First-principles data

[HSE06] rhombohedral ordered In0.2Al0.8N in R-3m, #166: calculated smallest direct gap = 4.610 eV [lab value: In0.2Al0.8N (alloy, P63mc): band gap 4.44 eV (film, in the basal plane, 300 K, spectroscopic ellipsometry)]
[HISS+SOC] monoclinic Na2CdSiSe2Te2 in C2, #5, using the Ag2CdSiSe2Te2 cell parameters: calculated smallest direct gap = 2.345 eV
[DD-RSH-CAM] triclinic MgGa2Se3Te in P1, #1, ε = +1.5% along [010], all other strain components zero: calculated smallest direct gap = 2.886 eV
[vdW-DF3-opt1] trigonal AlSiCN in P3m1, #156: calculated smallest direct gap = 4.105 eV
[MN15-L] monoclinic TiZrS3Se in Cm, #8: calculated smallest direct gap = 0.730 eV
[r2SCAN+SOC] orthorhombic Cs3Au2I in Immm, #71: calculated smallest direct gap = 3.041 eV
[r²SCAN] AgCuIn2S2Te2 in C2: calculated smallest direct gap = 0.344 eV
[HSE06] Ca2SSe in R-3m, +1.5% uniaxial strain along [0001]: calculated smallest direct gap = 3.955 eV
[DD-r2SCANH] Ag2CdZrS4 in I-42m, -1.5% biaxial strain in the (100) plane: calculated smallest direct gap = 2.879 eV
[TM] monoclinic LuSbI6 in C2, #5, +2% equibiaxial strain in (001): calculated smallest direct gap = 2.617 eV
[SOGGA11-X] B5N4P in I-4, +0.8% uniaxial strain along [001]: calculated smallest direct gap = 6.814 eV
[DSH] tetragonal ordered Ga0.6Al0.4As in I-4m2, #119, using the Ga3Al2P5 cell parameters: calculated smallest direct gap = 2.082 eV [lab value: Ga0.6Al0.4As (alloy, F-43m): band gap 1.92 eV (film, 296 K, band-edge photoluminescence peak energy, composition by AES)]
[HSE06] cubic Tl2SiF6 in Fm-3m: calculated smallest direct gap = 6.264 eV
[LDA] monoclinic Mg4ZnCdS6 in C2/m, #12, P = 5 GPa: calculated smallest direct gap = 1.560 eV
[PBEsol] trigonal Ca4Zn4S5Se3 in P3m1, #156: calculated smallest direct gap = 1.280 eV
[HSE06] monoclinic InBiO4 in P2/c, #13, +1.5% equibiaxial strain in (001): calculated smallest direct gap = 1.216 eV, energy relative to the unstrained cell = 4.233 meV/atom, mean in-plane stress, positive in tension = 3.412 GPa